Computed values

At the DFT-r2SCAN level, hexagonal MoMnAs$_{2}$ (P6$_{3}$/mmc, No. 194) shows a bulk modulus B$_{0}$ of 104 GPa.

At the DFT-r2SCAN level, Th2IrP2 (I4/mmm) shows a ΔE$_{f}$ of -1.29 eV per atom.

According to r2SCAN+rVV10, YVO3 (Pnma) has an atomic volume of 11.1 A^3/atom. In experiments on it, the volume is 11.14 Å³/atom (diffraction).

According to r2SCAN+rVV10, orthorhombic Tl$_{2}$ZnBr$_{4}$ (Pnma, No. 62) has a ρ of 5.86 g cm⁻³, an energy relative to competing phases of 11 meV atom⁻¹ and a cohesive energy of 2.75 eV per atom.